Task: estimate the PBE+D3(BJ) result for a freestanding sheet of In6Se5S (+2% uniaxial strain along the shortest lattice vector, other dimensions fixed).
Answer: computed smallest direct gap 1.438 eV

Q: What does BLYP give for LaSc3N4 (No. 65) (remark: doubtful: the gap is so narrow that the bands may be crossed or inverted)?
A: The computed smallest direct gap is 0.151 eV.

Task: estimate the DFT (LDA) result for Ti2Pt2AlP (R3m).
Answer: computed smallest direct gap 0.596 eV

Task: estimate the WC result for MnZrO3 (R-3).
Answer: computed smallest direct gap 2.065 eV

Q: What does PBE+rVV10L give for LiAsO2 (No. 156)?
A: The computed smallest direct gap is 2.302 eV.

Task: estimate the PBE+D3 result for Zn3S2Se (No. 146).
Answer: computed smallest direct gap 1.786 eV

Task: estimate the DFT (PBE) result for ordered Mg0.5Zn0.5O (No. 123) (-1.5% isotropic strain within the (100) plane).
Answer: computed smallest direct gap 2.662 eV
In experiments on Mg0.5Zn0.5O (alloy, P63mc), the band gap is 4.5 eV (film).

Task: estimate the DFT (PBEsol) result for ordered Ge0.5Si0.5O2 (No. 20) (+2% strain along the [001] axis, no transverse cell relaxation).
Answer: computed smallest direct gap 4.144 eV

Task: estimate the HSE06+D3(BJ) result for Cu2InAlSe4 (No. 82).
Answer: computed smallest direct gap 1.466 eV

Q: What does GW (G₀W₀@PBE) give for 2H-WSe2 (uniaxial strain ∥ [0001]: -1.5%)?
A: The computed smallest direct gap is 1.944 eV.
In experiments on unstrained WSe2 (2H, P63/mmc), the smallest direct gap is 1.71 eV (77 K, A exciton transition energy, exciton binding not added).

Task: estimate the r2SCAN+D3(BJ) result for SnS2 (Fd-3m).
Answer: computed smallest direct gap 1.593 eV
Experimentally, SnS2 (P-3m1) has a smallest direct gap of 2.88 eV (optical measurement).

Task: estimate the HSE06@PBE result for LaSb5O12 (R-3m).
Answer: computed smallest direct gap 4.737 eV

Task: estimate the HSE06@PBE result for YAlO3 (No. 167) (+0.5% isotropic strain within the (0001) plane).
Answer: computed smallest direct gap 7.053 eV

Task: estimate the HSE06@PBE result for GaInO3 (No. 161) (+3% biaxial strain in (0001), no Poisson relaxation).
Answer: computed smallest direct gap 2.491 eV
In experiments on unstrained GaInO3 (β-Ga2O3 type, C2/m), the band gap is 3.3 eV (approximate).

Q: What does TASK give for anatase HfO2 (No. 141)?
A: The computed smallest direct gap is 6.068 eV.
When HfO2 (phase not stated) is measured, the smallest direct gap is 5.9 eV.

Task: estimate the hybrid DFT (HSE06) result for SrPbLa4O8 (No. 38).
Answer: computed smallest direct gap 4.511 eV

Task: estimate the GLLB-SC result for SrAl2ZrO6 (No. 44) (at 6 gigapascals).
Answer: computed smallest direct gap 6.297 eV

Q: What does PBE0 give for B1 YN (-0.8% isotropic strain within the (001) plane)?
A: The computed smallest direct gap is 2.252 eV.
In experiments on unstrained YN (Fm-3m), the smallest direct gap is 1.45 eV (powder, optical absorption edge).

Q: What does GFN1-xTB (tight binding) give for a freestanding sheet of WSSe (εyy = +3%, other strain components zero, y in-plane and ⊥ shortest lattice vector)?
A: The computed smallest direct gap is 1.882 eV.

Q: What does DFT (LDA) give for AlB3P4 (No. 215) (uniaxial strain ∥ [111]: +1.5%)?
A: The computed smallest direct gap is 0.751 eV.

Task: estimate the HSE03 result for KNaMg2As2 (No. 99).
Answer: computed smallest direct gap 1.549 eV

Task: estimate the GW (G₀W₀@LDA) result for Ga2AlAs3 (No. 156).
Answer: computed smallest direct gap 1.395 eV

Task: estimate the DFT (LDA) result for GaAl6N7 (R3m) (+3% biaxial strain in the (0001) plane).
Answer: computed smallest direct gap 3.103 eV

Q: What does PBE+D3(BJ) give for AlB3N4 (No. 25) (at 3 gigapascals)?
A: The computed smallest direct gap is 2.633 eV.

Task: estimate the WC result for TlPbI3 (No. 63).
Answer: computed smallest direct gap 1.930 eV
Measurements on TlPbI3 (Cmcm) find a band gap of 2.25 eV (single crystal).

Q: What does HSE06@PBE give for NaH (Fm-3m) (+1% biaxial strain in the (001) plane)?
A: The computed smallest direct gap is 5.771 eV.

Task: estimate the DFT (PBEsol) result for MgGeZnO3 (P3m1).
Answer: computed smallest direct gap 1.027 eV

Q: What does rev-vdW-DF2 give for WO2 (No. 160)?
A: The computed smallest direct gap is 1.558 eV.

Q: What does DFT (PBE) give for a freestanding sheet of ordered Sb2Se1.5Te1.5 (in-plane εxx = εyy = +3%) (remark: doubtful: the gap is so narrow that the bands may be crossed or inverted)?
A: The computed smallest direct gap is 0.554 eV.

Q: What does HSE06@PBE give for KGaGeO4 (No. 173)?
A: The computed smallest direct gap is 5.146 eV.

Task: estimate the HSE06@PBE result for InGaPAs (No. 160) (+1% isotropic strain within the (0001) plane).
Answer: computed smallest direct gap 0.469 eV

Q: What does DFT (PBEsol) give for SrGa2S4 (No. 66) (constrained to the CaGa2S4 lattice)?
A: The computed smallest direct gap is 2.697 eV.